Computed values

DSH gives PoAlGaTe4 (I-4) a calculated band gap of 2.06 eV.

As measured, Ba2ZnWO6 (Fm-3m) has a = 8.118 Å (diffraction). DFT (r2SCAN) predicts that double perovskite Ba2ZnWO6 has a density of 7.672 g/cm³, a mean distance to the nearest neighbour of 2.138 Å, a lattice constant a of 8.126 Å and a mean distance from the Zn site to its 6 nearest neighbours of 2.135 Å.